## Ag2Ga2GeO6 [C2/m]
r2SCAN results
mean atomic volume: 13 Å³ per atom

## HgCd3Mg2Te6 [P3m1, #156]
r2SCAN results
mean atomic volume: 35 Å³ per atom

## AlHfZn4 [P6/mmm]
r2SCAN+D3(BJ)-ATM results
mean atomic volume: 15 Å³ per atom

## Zn2SSe [P3m1, #156], under 2 GPa
Stillinger-Weber (force field) results
mean atomic volume: 21 Å³ per atom

## Au2IrIn3 [P4/mmm, #123]
MACE-MPA-0 (machine-learned potential) results
remark: doubtful: it relaxed to a cell whose proportions differ from the given one's by over 8%
mean atomic volume: 20 Å³ per atom

## GaPt2Sc3 [P4/mmm, #123]
vdW-DF-C09 results
mean atomic volume: 18 Å³ per atom

## Mg2Be3STe4 [R3m]
r2SCAN results
mean atomic volume: 25 Å³ per atom

## Y2S2Te [Immm, #71]
MACE-MPA-0 (machine-learned potential) results
mean atomic volume: 31 Å³ per atom

## AuPd2V [P4/mmm, #123], ε_[100] = +0.75%, uniaxial
TM results
mean atomic volume: 15 Å³ per atom

## HfCaNa2Te4 [P2/m, #10], -0.8% isotropic strain within the (001) plane
HSE06 results
mean atomic volume: 30 Å³ per atom

## L21 InCu2Sc
rSCAN results
mean atomic volume: 16 Å³ per atom
experimental value: volume 16.09 Å³/atom (diffraction)

## LuBa2PO6 [Fm-3m, #225]
HISS+SOC results
mean atomic volume: 12 Å³ per atom

## TlCu2Bi [Pmmn]
N12 results
mean atomic volume: 20 Å³ per atom

## Al4NPAs2 [Amm2, #38]
PBEsol results
mean atomic volume: 19 Å³ per atom

## AlGaN2 [P4/nmm, #129], +1.6% isotropic strain within the (001) plane
PBEsol results
mean atomic volume: 9 Å³ per atom

## CsSbO2 [C2/c, #15]
HSE06 results
mean atomic volume: 25 Å³ per atom

## NaLi2AcP2 [P-3m1]
r2SCAN results
mean atomic volume: 20 Å³ per atom

## cobalt monoboride [P63/mmc, #194]
LDA results
mean atomic volume: 8 Å³ per atom
experimental value: CoB (Pnma): volume 7.86 Å³/atom (diffraction)

## HfRuN [P4/nmm]
OFR2 results
mean atomic volume: 12 Å³ per atom

## Cd2Hg2SeTe3 [Fmm2, #42]
PBEsol results
mean atomic volume: 33 Å³ per atom

## Fe2MgO3 [C2/m, #12], under 4.5 GPa
PET-OMat-S (machine-learned potential) results
remark: not the ground state; doubtful
mean atomic volume: 10 Å³ per atom

## Sn2SiS2Se4 [P3m1, #156], under 2 GPa
r2SCAN+D3(BJ) results
mean atomic volume: 22 Å³ per atom

## CaSrSb [I4/mmm, #139], under 8 GPa
MACE-MPA-0+D3(BJ) (machine-learned potential) results
mean atomic volume: 28 Å³ per atom

## Ba3Mg3SbAs2H3 [R3]
TM results
mean atomic volume: 23 Å³ per atom

## ReW2TaP4 [P-6m2, #187]
r2SCAN results
mean atomic volume: 15 Å³ per atom

## WHf [Fd-3m, #227]
HSE06 results
mean atomic volume: 18 Å³ per atom

## SrAgCu2 [R-3m]
MACE-MPA-0 (machine-learned potential) results
mean atomic volume: 22 Å³ per atom

## Lu4SnC2Bi [P-6m2, #187]
BEEF-vdW results
mean atomic volume: 21 Å³ per atom

## RbBe2F5 [C2]
PET-OMAD-S (machine-learned potential) results
mean atomic volume: 14 Å³ per atom
experimental value: RbBe2F5 (P1): volume 14.31 Å³/atom (diffraction)

## ZnAlCu2Mg8 [P422, #89], ε_[001] = -1%, uniaxial
PBEsol results
mean atomic volume: 19 Å³ per atom

## NiHfY [P4/nmm, #129]
r2SCAN+rVV10 results
mean atomic volume: 21 Å³ per atom

## LiCuInAlTe2S2 [P1]
PBEsol results
mean atomic volume: 24 Å³ per atom